Simulation summary

[r²SCAN] GaBe2NaF8 (C2/m): average volume per atom = 11.8 A^3/atom
[r²SCAN] Sm2Al3Ge4 (Cmce): average volume per atom = 19.7 A^3/atom
[r²SCAN+rVV10] MgCaAsBr (R-3m): average volume per atom = 26.6 A^3/atom
[r²SCAN] ZnAg2Sc8 (C2/m): average volume per atom = 22.0 A^3/atom
[r²SCAN+U+rVV10] V2HgRbBr8 (C2/m): average volume per atom = 33.6 A^3/atom
[r²SCAN] Al3NiTi2 (P6_3/mmc): average volume per atom = 14.8 A^3/atom
[r²SCAN] CuMnZr2 (P4/mmm): average volume per atom = 18.1 A^3/atom
[r²SCAN+rVV10] GaLa4Se2S (P2/m): average volume per atom = 28.3 A^3/atom
[r²SCAN] ordered SrAu3In0.5Al0.5 (C2/m): average volume per atom = 24.1 A^3/atom
[r²SCAN+rVV10] C19H10O3 (P-1): average volume per atom = 9.3 A^3/atom
[r²SCAN+U+rVV10] CrTlCl3 (Pnma): average volume per atom = 24.3 A^3/atom
[r²SCAN+U] CeK3Cl6 (R-3): average volume per atom = 35.6 A^3/atom
[r²SCAN+rVV10] Sr6Sb3O2 (I4/mmm): average volume per atom = 29.8 A^3/atom
[r²SCAN] TiTa3Cr8 (P3m1): average volume per atom = 13.6 A^3/atom
[r²SCAN] Nb4GeC3 (P63/mmc): average volume per atom = 12.8 A^3/atom
[r²SCAN] Ag2Sb2S5 (P-1): average volume per atom = 24.6 A^3/atom
[r²SCAN+rVV10] TiAlBa2Te5 (Cmc2_1): average volume per atom = 33.6 A^3/atom
[r²SCAN] Pd2AgSb (Fm-3m): average volume per atom = 17.1 A^3/atom
[r²SCAN] CrRa2N3 (P-1): average volume per atom = 19.3 A^3/atom
[r²SCAN] SnNi5Lu (Pnma): average volume per atom = 13.7 A^3/atom
[r²SCAN+rVV10] AuRbTe (Pmma): average volume per atom = 35.4 A^3/atom [experiment: volume 36.20 Å³/atom (diffraction)]
[r²SCAN] Al3Ga4La2 (Cmce): average volume per atom = 20.8 A^3/atom
[r²SCAN] Ga6FeLa2 (Fm-3m): average volume per atom = 20.0 A^3/atom
[r²SCAN+U] MnPtGeO6 (P-31c): average volume per atom = 9.7 A^3/atom